Within r²SCAN+rVV10, C12H24CoN18O10 (space group P-1) is found to have a volume per atom of 9.6 Å3/atom. Within DFT (r2SCAN), monoclinic KNpAs2O8 (space group C2/m) is found to have a volume per atom of 17.4 Å3/atom. Within r²SCAN+rVV10, orthorhombic MgRaS2 (space group Pmmn) is found to have a volume per atom of 26.4 Å3/atom. Within r²SCAN+rVV10, triclinic C20H20CoN6O10 (space group P-1) is found to have a volume per atom of 9.2 Å3/atom. Within DFT (r2SCAN), tetragonal GaIr3Y2Si4 (space group P-4m2) is found to have a volume per atom of 16.8 Å3/atom. orthorhombic Hf2YN3 (space group Immm) was studied in DFT (r2SCAN), where its volume per atom equals 12.4 Å3/atom. Within DFT (r2SCAN), tetragonal Rh9Fe2Cr (space group P4/mmm) is found to have a volume per atom of 13.5 Å3/atom. tetragonal ZnRhNb2 (space group P4/mmm) was studied in DFT (r2SCAN), where its volume per atom equals 15.6 Å3/atom. Within DFT (r2SCAN), tetragonal Ga5CuY (space group P4/mmm) is found to have a volume per atom of 17.9 Å3/atom. Within DFT (r2SCAN), cubic CrW2V (space group Fm-3m) is found to have a volume per atom of 14.0 Å3/atom. Within DFT (r2SCAN), tetragonal CuPt3Eu2Si4 (space group P-4m2) is found to have a volume per atom of 17.6 Å3/atom. rhombohedral InYSe3 (space group R3m) was studied in r²SCAN+rVV10, where its volume per atom equals 28.6 Å3/atom. Within DFT (r2SCAN), monoclinic Co3CaP2 (space group C2/m) is found to have a volume per atom of 13.6 Å3/atom. Within r²SCAN+U, K2CePuO4 (space group P2/m) is found to have a volume per atom of 17.7 Å3/atom. monoclinic Np5CeP6 (space group C2/m) was studied in DFT (r2SCAN), where its volume per atom equals 24.3 Å3/atom. Within r²SCAN+rVV10, monoclinic CrTe2I (space group C2/m) is found to have a volume per atom of 31.3 Å3/atom. Within DFT (r2SCAN), orthorhombic Zn9Au2Zr3 (space group Immm) is found to have a volume per atom of 16.3 Å3/atom. triclinic C12H13NO4 (space group P-1) was studied in r²SCAN+rVV10, where its volume per atom equals 8.9 Å3/atom. Within DFT (r2SCAN), orthorhombic Ga2Ni3Y (space group Cmmm) is found to have a volume per atom of 14.6 Å3/atom. Experimentally, Ga2Ni3Y (P6/mmm) has a volume of 14.99 Å³/atom (diffraction). Within DFT (r2SCAN), tetragonal Ir5FeV4 (space group P4/mmm) is found to have a volume per atom of 13.7 Å3/atom. trigonal LiNaTeCl6 (space group P-31c) was studied in r²SCAN+rVV10, where its volume per atom equals 24.5 Å3/atom. tetragonal AlPt5Ti (space group P4/mmm) was studied in DFT (r2SCAN), where its volume per atom equals 15.6 Å3/atom. Within DFT (r2SCAN), tetragonal Pd9CrV2 (space group P4/mmm) is found to have a volume per atom of 14.7 Å3/atom. Y2Ni2Sn3 (space group Cmcm) was studied in DFT (r2SCAN), where its volume per atom equals 21.2 Å3/atom. rhombohedral ordered YTe0.75S0.25 (space group R-3m) was studied in r²SCAN+rVV10, where its volume per atom equals 26.9 Å3/atom. hexagonal Sn3PtIrRhLa3 (space group P-6) was studied in DFT (r2SCAN), where its volume per atom equals 23.3 Å3/atom. monoclinic ordered Hf0.25Ti0.75Si (space group Pm) was studied in DFT (r2SCAN), where its volume per atom equals 15.3 Å3/atom. Within DFT (r2SCAN), tetragonal Sn4Pt3MgSr2 (space group P-4m2) is found to have a volume per atom of 23.8 Å3/atom. Within DFT (r2SCAN), orthorhombic InLa2Ge2 (space group Pbam) is found to have a volume per atom of 26.6 Å3/atom. Zn3Co2Fe12O24 (space group Imm2) was studied in r²SCAN+U, where its volume per atom equals 11.0 Å3/atom. cubic In2Y6O (space group Fm-3m) was studied in DFT (r2SCAN), where its volume per atom equals 25.4 Å3/atom. Within DFT (r2SCAN), orthorhombic Cu4Ni3Y2 (space group Fmmm) is found to have a volume per atom of 14.4 Å3/atom.